Computed values

[SevenNet-l3i5 (machine-learned potential)] CrMoN2 (Cm, #8) (remark: without LO-TO splitting): highest Γ-point phonon frequency = 699 cm^-1
[PBEsol] Al2GaInN4 (P-42m, #111), biaxial ε∥ = +0.5%, (001) plane (remark: without LO-TO splitting): highest Γ-point phonon frequency = 664 cm^-1
[PBEsol] hexagonal close-packed zinc (remark: without LO-TO splitting): highest Γ-point phonon frequency = 140 cm^-1 [experiment: highest zone-centre phonon = 4.57 THz (hcp, 80 K, Γ3+ mode)]
[MACE-MPA-0 (machine-learned potential)] CaHf4O12Sn2Sr (I4/mmm, #139) (remark: without LO-TO splitting): highest Γ-point phonon frequency = 799 cm^-1
[PET-OMat-S (machine-learned potential)] copper tungsten sulfide (Cu2WS4), 2D sheet (remark: without LO-TO splitting): highest Γ-point phonon frequency = 441 cm^-1
[PET-OMat-S (machine-learned potential)] RhCuAl2 (P4mm) (remark: without LO-TO splitting): highest Γ-point phonon frequency = 341 cm^-1
[LDA] Sn2SSe (P4/mmm) (remark: without LO-TO splitting): highest Γ-point phonon frequency = 97 cm^-1
[r²SCAN] rock salt magnesium selenide (Fm-3m, #225), +1.5% [110] uniaxial strain (remark: without LO-TO splitting): highest Γ-point phonon frequency = 192 cm^-1
[PW91] GeTe, sheet (remark: without LO-TO splitting): highest Γ-point phonon frequency = 182 cm^-1
[SevenNet-l3i5 (machine-learned potential)] NaYPb2O6 (P4/mmm) (remark: without LO-TO splitting): highest Γ-point phonon frequency = 598 cm^-1
[PBE+D4] zinc blende mercuric telluride (remark: without LO-TO splitting): highest Γ-point phonon frequency = 108 cm^-1 [experiment: HgTe (zinc blende, F-43m): highest zone-centre phonon = 116 cm⁻¹ (film, 1.5 K, resonant Raman scattering)]
[PBEsol] indium(III) oxide (In2O3) (R3m, #160) (remark: without LO-TO splitting): highest Γ-point phonon frequency = 593 cm^-1 [experiment: In2O3 (Ia-3): highest zone-centre phonon = 636 cm⁻¹ (at 10 K, by Raman spectroscopy, on a single crystal)]
[GFN1-xTB (tight binding)] C2Ge4Si5Sn (Cm, #8) (remark: without LO-TO splitting): highest Γ-point phonon frequency = 695 cm^-1
[PBEsol] BiNaO6Zr2 (P4/mmm, #123) (remark: without LO-TO splitting): highest Γ-point phonon frequency = 771 cm^-1
[PET-OMat-S (machine-learned potential)] Ag2BKN2 (I4/mmm, #139) (remark: without LO-TO splitting): highest Γ-point phonon frequency = 1619 cm^-1
[PET-MAD-S 1.6+D3(BJ) (machine-learned potential)] AsSbSe2Te (P2/m, #10) (remark: without LO-TO splitting): highest Γ-point phonon frequency = 217 cm^-1
[LDA] InN3Sc2 (P-3m1, #164) (remark: without LO-TO splitting): highest Γ-point phonon frequency = 630 cm^-1
[LDA] GaIn3SSe3 (P3m1, #156) (remark: without LO-TO splitting): highest Γ-point phonon frequency = 286 cm^-1
[PET-MAD-S 1.6 (machine-learned potential)] C2HfSi (R3m, #160) (remark: without LO-TO splitting): highest Γ-point phonon frequency = 808 cm^-1
[PET-OMat-S (machine-learned potential)] CdSeTeZn (P3m1, #156) (remark: without LO-TO splitting): highest Γ-point phonon frequency = 194 cm^-1
[rev-vdW-DF2] AsPSnZn (Pmm2, #25) (remark: without LO-TO splitting): highest Γ-point phonon frequency = 301 cm^-1
[r²SCAN] rock salt yttrium monoselenide, +2.4% (001) biaxial strain, out-of-plane dimension fixed (remark: without LO-TO splitting): highest Γ-point phonon frequency = 208 cm^-1
[PBEsol] Ti2Zr (P6/mmm, #191), biaxial ε∥ = +1.5%, (0001) plane (remark: without LO-TO splitting): highest Γ-point phonon frequency = 188 cm^-1
[PBE] B2 nickel monoaluminide, using the NiMn cell parameters (remark: without LO-TO splitting): highest Γ-point phonon frequency = 268 cm^-1